Within PBEsol, FeCo4In5 (space group P4/mmm) is found to have a volume per atom of 14.7 A^3/atom.

Zr8NiRuGa2 (space group P422) was studied in PBEsol, where its volume per atom equals 19.2 A^3/atom.

B2 VRu (space group Pm-3m) was studied in r²SCAN, where its volume per atom equals 13.3 A^3/atom. As measured, VRu (Pm-3m) has a volume of 13.50 Å³/atom (diffraction).

Within HSE06, PbBi2O6 (space group P-31m) is found to have a volume per atom of 16.1 A^3/atom.

SiF4 (space group C2/c) (-1% biaxial strain parallel to (001)) was studied in r2SCAN+D3(BJ), where its volume per atom equals 13.4 A^3/atom. Experiment gives unstrained SiF4 (I-43m) a volume of 15.83 Å³/atom (diffraction).

Within PET-MAD-S 1.6 (machine-learned potential), AgInS2 (space group R-3m) (16 GPa) is found to have a volume per atom of 17.2 A^3/atom. In the lab, AgInS2 (R-3m) at ambient pressure shows a volume of 19.76 Å³/atom (diffraction).

Within r²SCAN, Al2TaNbO8 (space group Cm) (-1% biaxial strain parallel to (100)) is found to have a volume per atom of 11.6 A^3/atom.

Within r²SCAN, Nb2MoNi (space group Fm-3m) is found to have a volume per atom of 15.6 A^3/atom.